Computed values

manganese aluminum germanide Mn₃Al₂Ge (P4/mmm, No. 123); r²SCAN; K_0: 92 GPa
ordered Ga₀.₅Al₀.₅N (Pna2₁, No. 33); r2SCAN+rVV10; K_0: 207 GPa
CF₃NaO₃S (R3̄, No. 148); r2SCAN+rVV10; K_0: 17 GPa
BaPt2S3 (P41212); r²SCAN; K_0: 71 GPa
copper titanium telluride Cu₂TiTe₃ (C2/m, No. 12); r2SCAN+rVV10; K_0: 51 GPa
B₂C₆Ca (Amm2, No. 38); r²SCAN; K_0: 139 GPa
NaCl-type caesium iodide; r2SCAN+rVV10; K_0: 11 GPa [expt.: CsI (Pm-3m): bulk modulus = 12.6 GPa (295 K, average of room-temperature measurements in Landolt-Börnstein)]
niobium iridium boride Nb₂Ir₆B (Fm3̄m, No. 225); r²SCAN; K_0: 323 GPa
stannite-type AZTS; r²SCAN; K_0: 62 GPa
PbSb₂Te₄ (R3̄m, No. 166); r2SCAN+rVV10; K_0: 33 GPa
marcasite-type ruthenium dinitride; PBEsol; K_0: 333 GPa [expt.: bulk modulus = 330 GPa (equation of state)]
BSe₃Tl (Cc, No. 9); r2SCAN+rVV10; K_0: 27 GPa
Ag₂HgS₂SnTe₂ (P1, No. 1); r2SCAN+rVV10; K_0: 44 GPa
lithium calcium antimonide LiCaSb (Pnma, No. 62); r2SCAN+rVV10; K_0: 39 GPa
manganese cobalt germanide Mn₂CoGe (Imm2, No. 44); r²SCAN; K_0: 114 GPa
ScSbTe3 (Pnma); r2SCAN+rVV10; K_0: 28 GPa
Li-In compound LiIn (Fd3̄m, No. 227); PBEsol; K_0: 38 GPa [expt.: bulk modulus = 39 GPa (NaTl type)]
CuInSeS (I212121); r2SCAN+rVV10; K_0: 71 GPa
gallium molybdenum oxide Ga₂MoO₆ (P4₂/mnm, No. 136); r2SCAN+rVV10; K_0: 226 GPa
Nb₃S₃Se (P6₃/m, No. 176); r2SCAN+rVV10; K_0: 90 GPa
anti-ThCr2Si2-type Er2BiO2 (I4/mmm); r²SCAN; K_0: 81 GPa
collinsite (Ca₂Mg(PO₄)₂·2H₂O); r²SCAN; K_0: 88 GPa
Hg5Se4S (R3m); r²SCAN; K_0: 51 GPa
Co-Ni compound CoNi₈ (P3̄m1, No. 164); r²SCAN; K_0: 221 GPa